| Formula | Symmetry | System | Theory | Remark | Result | observed |
|---|---|---|---|---|---|---|
| monoclinic HfTi2O6 | C2/m | - | mBEEF | doubtful: it includes the strain energy of another functional's geometry | ΔH_f -3.44 eV atom⁻¹ | - |
| roquesite (CuInS2) | - | - | r2SCAN meta-GGA | - | strong-absorption onset (α = 10 μm⁻¹) 1.960 eV; spectral reflectance at 589 nm 29.23 %; index of refraction n for 589 nm light 3.176; optical constant k at λ = 589 nm 0.715; index of refraction n for 193 nm light 2.301; optical constant k at λ = 193 nm 1.778 | refractive index 2.6 (chalcopyrite) |
| KNaAl2Ge2 | P4mm | - | DFT (PBEsol) | - | bulk modulus 28 GPa | - |
| wurtzite HgTe | P63mc | - | Stillinger-Weber (force field) | - | mean atomic volume 33.7 Å^3/atom | HgTe (F-43m): volume 33.85 Å³/atom (diffraction) |
| tetragonal V5Ga4 | I4/mmm | - | PET-OMat-S (machine-learned potential) | - | G_VRH 48.87 GPa; Hill-averaged Young's modulus 129.9 GPa; elastic modulus C11 187.3 GPa; elastic modulus C12 76.26 GPa; elastic modulus C13 109.1 GPa; elastic modulus C33 181.5 GPa | - |
| tetragonal CaScAl6 | P4/mmm | ε_biax = +3% in the (001) plane | BLYP | - | DOS within ~0.2 eV of E_F 0.372 states/eV per atom | - |
| CaScAu2Ge2 | P-3m1 | - | MACE-MPA-0 (machine-learned potential) | - | mean atomic volume 20.4 Å^3/atom | - |
| tetragonal SrAg2SnSe4 | I-42m | - | HSE06 hybrid DFT | doubtful: it includes the strain energy of another functional's geometry | ΔH_f -0.80 eV atom⁻¹ | - |
| Mn2B | Fddd | +3.6% shear strain between [001] and [100] | PET-MAD-S 1.6 (machine-learned potential) | - | total energy per atom referenced to zero strain 6.008 meV/atom; shear stress 6.271 GPa | - |
| PbFCl-type LaSF | - | ε_biax = +0.5% in the (001) plane | DFT (PBEsol) | - | ε(0) 17.6 | - |
| Pt6Mn5Cu | C2/m | - | MACE-MPA-0 (machine-learned potential) | not the ground state | G_VRH 60.03 GPa; Hill-averaged Young's modulus 160.2 GPa; Voigt-Reuss-Hill Poisson ratio ν_VRH 0.334; polycrystalline P-wave velocity 4.162 km s⁻¹; polycrystalline transverse sound velocity 2.077 km s⁻¹; Debye temperature Θ_D from the average sound velocity 281.3 K | - |
| orthorhombic PdO2F | C2221 | ε_biax = -1.5% in the (010) plane | DFT-LDA | - | DOS within ~0.2 eV of E_F 0.475 states/eV per atom | - |
| monoclinic C2H6Hg | P21/c | [001], [010] shear strain component = +1.12% | r²SCAN+D3(BJ) | doubtful | hole effective mass (harmonic mean over directions) 1.597 m0 | - |
| Y3NbO7 | Pnma | - | DFT (PBEsol) | - | polycrystalline transverse sound velocity 3.747 km s⁻¹; Debye temperature Θ_D from the average sound velocity 527.6 K | - |
| rhombohedral Mg4RhPd2Ag | R-3m | ε_biax = -1.5% in the (11-20) plane | SevenNet-0 (machine-learned potential) | - | mean atomic volume 16.3 Å^3/atom | - |
| MgGeO3 | P21/m | - | r²SCAN+D3(BJ) | - | mean atomic volume 11.8 Å^3/atom | MgGeO3 (C2/c): volume 10.88 Å³/atom (293 K, diffraction) |
| Pt2Pd8MgInGe2 | I4/mmm | +3.6% biaxial strain in the (001) plane | SevenNet-l3i5 (machine-learned potential) | - | mean atomic volume 16.8 Å^3/atom | - |
| cubic VMnFe4 | F-43m | in the unit cell of VMoFe4 | DFT (PBEsol) | doubtful | theoretical bandgap 0.00 eV | - |
| orthorhombic Mn3AlB4 | Pmmm | - | PBEsol+DMFT | - | maximum PM-phase persistent d-shell moment 1.362 μ_B; maximum instantaneous local moment of a d shell 2.210 μ_B | - |
| tetragonal SrLaCu2Ge12 | I4/mmm | ε_biax = +1% in the (100) plane | GAM | - | DOS within ~0.4 eV of E_F 0.446 states/eV per atom | - |
| Mo2V2STe7 | P3m1 | -0.5% uniaxial strain along [0001] | r²SCAN+D3(BJ) | - | DOS within ~0.4 eV of E_F 0.308 states/eV per atom; spin polarization near the Fermi level 20.52 %; largest local magnetic moment (spin contribution) 1.205 μ_B | - |
| CV2 | P-3m1 | -1.2% uniaxial strain along [0001] | r2SCAN meta-GGA | - | DOS within ~0.2 eV of E_F 0.426 states/eV per atom; mean magnitude of the group velocity on the Fermi surface 2.399 10⁵ m/s; total energy per atom referenced to zero strain 2.210 meV/atom; axial stress under uniaxial loading (tensile positive) -5.569 GPa | - |
| orthorhombic NiPtSe2 | Pnnm | - | MS-B86bl | - | DOS within ~0.2 eV of E_F 0.479 states/eV per atom | - |
| trigonal SrCu2GeSe4 | P3221 | - | HSE06 hybrid DFT | - | theoretical bandgap 1.64 eV | - |
| Fe2WCSn | P4/mmm | - | optB86b-vdW+SOC | - | magnetic moment 0.68 Bohr magnetons per atom | - |
| Pt8Cu3AgGa4 | Immm | at 10 GPa | r2SCAN meta-GGA | - | mean atomic volume 13.7 Å^3/atom | - |
| orthorhombic BaCr2O5 | Pmmn | ε_[001] = +3%, uniaxial | HSE06 hybrid DFT | - | theoretical minimum direct energy gap 2.831 eV; total energy per atom referenced to zero strain 2.051 meV/atom; axial stress under uniaxial loading (tensile positive) 1.578 GPa | - |
| orthorhombic Sc6Ni2Ru3 | Immm | - | r2SCAN meta-GGA | - | ΔH_f -0.52 eV atom⁻¹ | - |
| rhombohedral LaTlTe2 | R-3m | - | r2SCAN meta-GGA | - | mean atomic volume 38.3 Å^3/atom | - |
| orthorhombic SnGe2SeTe2 | Immm | - | PET-OMat-S (machine-learned potential) | - | mean atomic volume 27.4 Å^3/atom | - |
| Ca2AlNbO6 | Fm-3m | - | SevenNet-l3i5 (machine-learned potential) | - | lowest zone-center optical phonon frequency (negative if imaginary) -189.4 cm⁻¹ | - |
| chalcopyrite ZnSiP2 | - | ε_biax = +0.8% in the (001) plane | r²SCAN50 | - | theoretical minimum direct energy gap 4.003 eV | unstrained ZnSiP2 (I-42d): smallest direct gap 3.03 eV (80 K, thermoreflection) |